First-principles data

B2 YZn in No. 221 by MACE-MPA-0 (machine-learned potential) → average volume per atom 23 Å^3/atom; vs lab value: volume 22.56 Å³/atom (diffraction)
O<sub>5</sub>V<sub>2</sub> in No. 2, ε<sub>biax</sub> = +1% in the (100) plane by PBE+D3(BJ) → average volume per atom 13 Å^3/atom; vs lab value: unstrained O5V2 (Pmmn): volume 12.91 Å³/atom (diffraction)